With MACE-MPA-0 (machine-learned potential), we obtain for Al<sub>3</sub>Pt<sub>2</sub>U (space group #191) (remark: not the ground state) a bulk modulus of 139 GPa. With r2SCAN, we obtain for Y2CoPt3Si4 (space group P-4m2) a magnetic moment of 0.10 μB/atom. Calculations on cubic Al<sub>3</sub>Ti (-3% uniaxial strain along [110], other dimensions held) with HSE06 yield a density of states within about 0.2 eV of the Fermi level of 0.436 states/eV per atom, a mean Fermi velocity of 6.470 10⁵ m/s, an energy relative to the unstrained cell of 10.06 meV/atom and a uniaxial stress, positive in tension of -7.401 GPa. Calculations on ScSF (space group #59) with rev-vdW-DF2 yield a theoretical band gap of 1.56 eV. With r2SCAN, we obtain for ordered LaCuAl<sub>0.5</sub>In<sub>0.5</sub>Ga<sub>2</sub> (space group #25) (-0.75% biaxial strain in the (100) plane) a density of states within about 0.2 eV of the Fermi level of 0.268 states/eV per atom, an energy relative to the unstrained cell of 1.260 meV/atom and a mean in-plane stress, positive in tension of -1.362 GPa. With PBEsol, we obtain for In<sub>4</sub>Pd<sub>2</sub>Sc<sub>3</sub> (space group #174) (remark: without LO-TO splitting) a highest zone-center phonon of 219 cm-1. With rVV10, we obtain for C<sub>4</sub>H<sub>10</sub>F<sub>4</sub>GeS<sub>2</sub> (space group #14) (at 1.5 GPa) a volume of 9.4 Å³/atom. In the lab, C4H10F4GeS2 (P21/c) at ambient pressure shows a volume of 10.28 Å³/atom (120 K, diffraction). With r2SCAN, we obtain for NbCs<sub>2</sub>Br<sub>4</sub>I<sub>2</sub> (space group #139) a volume of 38.7 Å³/atom. With DD-PBE0, we obtain for Cd3HgS4 (space group Amm2) (-0.75% biaxial strain in the (010) plane) a theoretical smallest direct gap of 1.637 eV and a median energy of the optical transitions of 6.275 eV. Calculations on GaIn<sub>2</sub>TeSe<sub>2</sub> (space group #8) with r²SCAN+D3(BJ) yield an electron effective mass of 0.12 m_e. Calculations on Zn7HgSe7Te (space group P3m1) (-1% uniaxial strain along [0001]) with HSE06 yield a lattice constant a of 4.113 Å, a lattice constant c of 26.75 Å, a density of 5.674 g/cm³, a mean distance to the nearest neighbour of 2.482 Å, a shortest distance from Zn to its first shell of neighbours of 2.450 Å and a longest distance from Zn to its first shell of neighbours of 2.642 Å. With MS0, we obtain for NiBaTe<sub>2</sub>O<sub>8</sub> (space group #148) an electron effective mass of 0.46 m_e. Calculations on SnSb (space group #160) with r²SCAN+rVV10 yield a bulk modulus of 29 GPa. With r2SCAN, we obtain for Y2Li2In (space group P4/mbm) (remark: doubtful: it includes the strain energy of another functional's geometry) a formation energy of -0.18 eV/atom. Calculations on Cu<sub>2</sub>AgRu (space group #10) with MACE-MPA-0 (machine-learned potential) (remark: without LO-TO splitting) yield a highest zone-center phonon of 223 cm-1. With LDA, we obtain for Hf5Pd2 (space group I4/mmm) a theoretical band gap of 0.00 eV. With PBEsol, we obtain for Ir<sub>6</sub>CrTa (space group #123) (remark: without LO-TO splitting) a highest zone-center phonon of 220 cm-1. With HSE06, we obtain for TaCoSr<sub>2</sub>O<sub>6</sub> (space group #225) a theoretical smallest direct gap of 3.756 eV and a median energy of the optical transitions of 9.004 eV. Calculations on ordered Mg<sub>0.5</sub>Cd<sub>0.25</sub>Zn<sub>0.25</sub>Te (space group #121) (-1% biaxial strain in the (001) plane) with HSE06 yield a volume of 32.6 Å³/atom. With rMGGAC, we obtain for RbBrCl<sub>2</sub> (space group #166) (+2% biaxial strain in the (0001) plane) an electron effective mass of 1.40 m_e. Calculations on AgCd (space group Pm-3m) (+2.25% biaxial strain in the (001) plane) with WC (remark: doubtful) yield an energy relative to the unstrained cell of 0.660 meV/atom. Calculations on a two-dimensional crystal of ordered PbS<sub>0.5</sub>Se<sub>0.5</sub> with r2SCAN (remark: doubtful) yield an ionization potential of 4.55 eV. With MS1, we obtain for MoCs<sub>2</sub>F<sub>5</sub> (space group #123) a theoretical band gap of 2.60 eV. Calculations on C<sub>6</sub>H<sub>8</sub>N<sub>3</sub>O<sub>5</sub>Re (space group #2) with r²SCAN+rVV10 yield a theoretical smallest direct gap of 3.563 eV.